Computed values

## RbSbS2 in #2
r2SCAN50 results
theoretical largest eigenvalue gap in the neighborhood of the Fermi level: 5.000 eV
theoretical ε(lowest unoccupied) − ε(highest occupied): 5.000 eV

## gallium tantalum oxide (GaTaO4) in #65, N on the O site (next to 1 Ga and 2 Ta), 1 of 16 replaced
r²SCAN results
theoretical largest eigenvalue gap in the neighborhood of the Fermi level: 1.296 eV
theoretical ε(lowest unoccupied) − ε(highest occupied): 1.296 eV
experimental value: undoped GaTaO4 (P2/c): band gap 4.61 eV (powder, diffuse reflectance)

## Cd3PbS3Se in #8
LDA results
theoretical largest eigenvalue gap in the neighborhood of the Fermi level: 0.331 eV
theoretical ε(lowest unoccupied) − ε(highest occupied): 0.331 eV

## calcium lanthanum zirconium oxide (CaLa2ZrO6) in #14
HSE06 results
theoretical largest eigenvalue gap in the neighborhood of the Fermi level: 6.180 eV
theoretical ε(lowest unoccupied) − ε(highest occupied): 6.180 eV

## barium vanadium oxide (BaV3O8) in #11, Ga on the vanadium site (site 3 of 3), 1 of 12 replaced
HSE12 results
remark: doubtful
theoretical largest eigenvalue gap in the neighborhood of the Fermi level: 2.355 eV

## Al4As3Sb in Amm2
DD-r2SCANH results
theoretical largest eigenvalue gap in the neighborhood of the Fermi level: 1.792 eV
theoretical ε(lowest unoccupied) − ε(highest occupied): 1.792 eV

## ordered In0.125Ga0.625Al0.25N in #111
rev-vdW-DF2 results
theoretical largest eigenvalue gap in the neighborhood of the Fermi level: 1.853 eV
theoretical ε(lowest unoccupied) − ε(highest occupied): 1.853 eV

## rubidium sodium manganese fluoride (Rb2NaMnF6) in #139
HSE06 results
remark: doubtful
theoretical largest eigenvalue gap in the neighborhood of the Fermi level: 3.561 eV